| formula | symmetry | system | functional | computed electronic band gap [eV] | measured |
|---|---|---|---|---|---|
| Sr2SbSnAs | P2_1/m, monoclinic | - | rev-vdW-DF2 | 0.16 | - |
| Na2LaBiSe3S | Pm, monoclinic | - | GGA-PBEsol | 1.54 | - |
| Nowotny–Juza LiZnAs | - | - | GGA-PBEsol | 0.68 | band gap = 1.51 eV (300 K, optical absorption edge) |
| NaLiCo2O4 | R-3m | 1 + 1 superlattice | TPSSh | 2.83 | - |
| VTaCSe2 | P3m1, trigonal | - | PBEsol+DMFT | 0.00 | - |
| Ruddlesden-Popper Ba2ZrO4 | I4/mmm, tetragonal | -1% uniaxial strain parallel to [100] | WC | 3.06 | - |
| HfZrTiS6 | P3m1, trigonal | -1.5% uniaxial strain parallel to [11-20] | HISS | 1.49 | - |
| InGa3P3As | R3m, rhombohedral | -1.5% (0001) biaxial strain | rVV10 | 0.00 | - |
| GaBNP | P3m1, trigonal | -2.4% (0001) biaxial strain | PBE0@PBE | 2.06 | - |
| Na2BaSrSb2 | P-4m2, tetragonal | - | HSE | 1.79 | - |
| Mg2Zn3O5 | I-4m2, tetragonal | -2% (001) biaxial strain | HSE | 3.10 | Zn0.6Mg0.4O (alloy, wurtzite, P63mc): optical gap = 4.35 eV (film, 298 K, direct-gap plot, excitonic edge, barrier layer, optical transmittance) |
| Cd2Al2Se3Te2 | P-3m1, trigonal | - | DD-r²SCANH | 2.16 | - |